Calculated properties

When spinel sodium wolframate is calculated with DFT-LDA, the average volume per atom is 12.7 Å³/atom. Experimentally, it has a volume of 13.59 Å³/atom (298 K, diffraction).
When scheelite calcium wolframate is calculated with DFT (PBEsol) (remark: the highest polar mode's), the TO phonon wavenumber at the Brillouin zone centre is 781 1/cm.